[GGA-PBEsol] rock salt lanthanum monosulphide (Fm-3m): volume = 24.4 Å³/atom [lab value: volume = 25.08 Å³/atom (diffraction)]